Simulation summary

orthorhombic palladium diselenide (space group Pbca) / r2SCAN-L / mean atomic volume 23.4 Å3/atom [experimental value: volume = 21.20 Å³/atom (diffraction)]
scandium aluminate perovskite / r2SCAN+rVV10 / mean atomic volume 9.2 Å3/atom [experimental value: volume = 9.30 Å³/atom (diffraction)]
alpha-VIr (space group Cmmm) / optB88-vdW / mean atomic volume 13.8 Å3/atom [experimental value: volume = 13.67 Å³/atom (diffraction)]
BaCuTeF (space group P4/nmm) / DFT-PBE / mean atomic volume 23.4 Å3/atom
tetragonal ammonium dihydrogen arsenate (space group I-42d) / B3LYP / mean atomic volume 10.0 Å3/atom [experimental value: volume = 9.53 Å³/atom (diffraction)]
orthorhombic aluminum tungstate / r2SCAN0 / mean atomic volume 15.2 Å3/atom
tetragonal Ag2 Y1 (space group I4/mmm) / vdW-DF2 / mean atomic volume 23.7 Å3/atom
orthorhombic magnesium orthoborate (space group Pnnm) / DFT (r2SCAN) / mean atomic volume 9.3 Å3/atom [experimental value: volume = 9.29 Å³/atom (diffraction)]
ZrSiO4 (space group I41/amd) / optB86b-vdW / mean atomic volume 11.0 Å3/atom [experimental value: volume = 10.90 Å³/atom (diffraction)]
alpha-potassium lutetium tungstate / rev-vdW-DF2 / mean atomic volume 12.9 Å3/atom [experimental value: volume = 12.78 Å³/atom (293 K, diffraction)]
orthorhombic Dy4 Ga1 S9 Sb1 (space group Aea2) / RPBE / mean atomic volume 23.1 Å3/atom [experimental value: volume = 21.73 Å³/atom (293 K, diffraction)]
dimorphite (tetraarsenic trisulfide) / RPBE (remark: it relaxed far from the starting structure) / mean atomic volume 51.5 Å3/atom [experimental value: volume = 26.08 Å³/atom (diffraction)]
OsGe2 (space group C2/m) / vdW-DF3-opt2 / mean atomic volume 15.8 Å3/atom
pyrite-type OsS2 (space group Pa-3) / r2SCAN0 / mean atomic volume 14.6 Å3/atom [experimental value: volume = 14.79 Å³/atom (diffraction)]
o-lithium borohydride / BEEF-vdW / mean atomic volume 8.9 Å3/atom
hausmannite (manganese(II,III) oxide) / MS2 / mean atomic volume 11.1 Å3/atom [experimental value: volume = 11.16 Å³/atom (diffraction)]